First-principles data

At the MACE-MPA-0 (machine-learned potential) level, ScPt5As (space group P4/mmm) shows a formation energy of -0.75 eV per atom.
At the HSE06 level, MoCo3 (space group P-6m2) (remark: doubtful: it includes the strain energy of another functional's geometry) shows a formation energy of 0.32 eV per atom. In experiments on MoCo3 (P63/mmc), the formation enthalpy is -21.2 kJ/mol (298 K, solid-electrolyte emf data).